Simulation summary

crystal; space group; case; method; remark; result; experiment
Cd2Ni3Pd3; P-6m2; superlattice, 1/1 stacking; HSE03; -; net magnetization 0.38 μB/atom; -
WZ indium phosphide; -; -; HSE06; -; bulk modulus B0 67 GPa; InP (zincblende, F-43m): bulk modulus 71.1 GPa (ultrasonic)
AlNiPdTi; F-43m; -; LDA; -; cell volume per atom 13.3 Å³/atom; -
Co4FePt; Amm2; -; GAM; doubtful: it includes the strain energy of another functional's geometry; E_f -0.01 eV per atom; -
NbN (niobium nitride); P-62m; -; SevenNet-0 (machine-learned potential); -; E_f -0.88 eV per atom; NbN (phase not stated): formation enthalpy -236.4 kJ/mol (298.15 K)
RhPtAg; P2/c; 2 + 2 superlattice; PBEsol; -; "near-Fermi-level density of states (DOS, window half-width ≈ 0.4 eV) 1.165 states/eV per atom; VRH shear modulus G 77.53 GPa; Hill-averaged Young's modulus 207.9 GPa; Voigt-Reuss-Hill Poisson ratio ν_VRH 0.341; polycrystalline longitudinal elastic wave velocity vl 4.620 km s⁻¹; polycrystalline transverse sound velocity 2.272 km s⁻¹"; -
Ca4Co3Ir3Pb2; R-3m; superlattice, 2/2 stacking; MACE-MPA-0 (machine-learned potential); -; E_f -0.09 eV per atom; -
BaCo2Fe2P4Sr; C222; superlattice, 2/2 stacking; PBEsol+DMFT; -; "maximum long-time d-shell magnetic moment in the paramagnetic phase 0.179 Bohr magnetons; instantaneous d-shell moment (maximum over sites) 1.713 Bohr magnetons; mass enhancement m*/m 1.234"; -
MgO6Si2Sn; -; 2D sheet, 2L, parallel, top-layer Sn over bottom-layer Si; HSE06+D3; -; "lattice parameter a 4.744 Å; mean nearest-neighbor separation 1.823 Å; height difference Δz between the highest and lowest atoms 10.40 Å; vertical separation of the two layer centers 6.817 Å"; -
BHf2; R-3m; -; MACE-MPA-0 (machine-learned potential); -; cell volume per atom 16.2 Å³/atom; -
NbAs2 (niobium diarsenide); C2/m; -; MACE-MPA-0 (machine-learned potential); -; E_f -0.55 eV per atom; -
SSeZn2; P-4m2; superlattice, 1/1 stacking; HSE06; -; "mass per unit volume 4.665 g cm⁻³; mean nearest-neighbor separation 2.389 Å; lattice parameter a 3.934 Å; c lattice constant 5.561 Å; avg. distance from S to its 4 NNs 2.369 Å; avg. distance from Se to its 4 NNs 2.450 Å"; -
tetragonal barium molybdate; -; -; r²SCAN; doubtful; electron effective mass m* 2.51 m_0; -
RaN2; C2/c; -; r²SCAN; -; "lattice parameter a 7.352 Å; length of lattice vector b 4.521 Å; c lattice constant 7.538 Å; mass per unit volume 6.971 g cm⁻³; mean nearest-neighbor separation 1.733 Å; β (conventional cell) 105.0 degrees"; -
alpha-cristobalite silica; -; -; PBEsol; -; cell volume per atom 14.9 Å³/atom; volume 14.36 Å³/atom (301 K, diffraction)
AlCu2O4Sc; R-3m; superlattice, 1/1 stacking; DSH; -; optical constant k at λ = 589 nm 0.000; -